{"formula": "Mg₂VN₃", "sg": "Cmc2₁, orthorhombic", "xc": "DFT-r2SCAN", "highest lattice vibrational frequency [1/cm]": 928, "highest LO phonon frequency at Γ [1/cm]": 928, "average phonon frequency ⟨ω⟩ [1/cm]": 436, "Debye temperature from the mean phonon frequency [K]": 837, "width of the largest phonon bandgap [1/cm]": 18, "E_ZPE [meV per atom]": 81.2}
{"formula": "orthorhombic MgSiN2", "sg": "Pna21", "xc": "DFT-r2SCAN", "highest lattice vibrational frequency [1/cm]": 1036, "highest LO phonon frequency at Γ [1/cm]": 1036, "average phonon frequency ⟨ω⟩ [1/cm]": 531, "Debye temperature from the mean phonon frequency [K]": 1018, "width of the largest phonon bandgap [1/cm]": 13, "E_ZPE [meV per atom]": 98.7, "lab value": "Debye temperature = 900 K (polycrystal, from elastic constants)"}
{"formula": "Sr₃Bi₂", "sg": "R-3, rhombohedral", "xc": "r2SCAN+rVV10", "remark": "may be too low, without LO-TO splitting", "highest lattice vibrational frequency [1/cm]": 149}
{"formula": "two-layer pseudowollastonite (CaSiO₃)", "sg": "C2/c, monoclinic", "xc": "DFT-r2SCAN", "highest lattice vibrational frequency [1/cm]": 1172, "average phonon frequency ⟨ω⟩ [1/cm]": 449, "Debye temperature from the mean phonon frequency [K]": 862, "width of the largest phonon bandgap [1/cm]": 173, "E_ZPE [meV per atom]": 83.6, "specific heat c_v at 298 K [kJ/(kg K)]": 0.738, "lab value": "CaSiO3 (wollastonite, P-1): Debye temperature = 594 K (from elastic constants)"}
{"formula": "Fe₂SeS₃", "sg": "Pm, monoclinic", "xc": "DFT-r2SCAN", "highest lattice vibrational frequency [1/cm]": 447, "highest LO phonon frequency at Γ [1/cm]": 447, "average phonon frequency ⟨ω⟩ [1/cm]": 293, "Debye temperature from the mean phonon frequency [K]": 562, "width of the largest phonon bandgap [1/cm]": 0, "E_ZPE [meV per atom]": 54.5}
{"formula": "Zr₄RhZn", "sg": "P4/mmm, tetragonal", "xc": "DFT-r2SCAN", "highest lattice vibrational frequency [1/cm]": 232, "average phonon frequency ⟨ω⟩ [1/cm]": 140, "Debye temperature from the mean phonon frequency [K]": 268, "width of the largest phonon bandgap [1/cm]": 0, "E_ZPE [meV per atom]": 26.0, "specific heat c_v at 298 K [kJ/(kg K)]": 0.269}
{"formula": "Al₂Sn(BO₃)₂F₂", "sg": "I4₁/amd, tetragonal", "xc": "DFT-r2SCAN", "highest lattice vibrational frequency [1/cm]": 1484, "average phonon frequency ⟨ω⟩ [1/cm]": 529, "Debye temperature from the mean phonon frequency [K]": 1015, "width of the largest phonon bandgap [1/cm]": 236, "E_ZPE [meV per atom]": 98.4, "specific heat c_v at 298 K [kJ/(kg K)]": 0.621}
{"formula": "Cu₂O(AsO₄)", "sg": "Pnnm, orthorhombic", "xc": "DFT-r2SCAN", "remark": "has imaginary modes; may be too low, without LO-TO splitting", "highest lattice vibrational frequency [1/cm]": 839}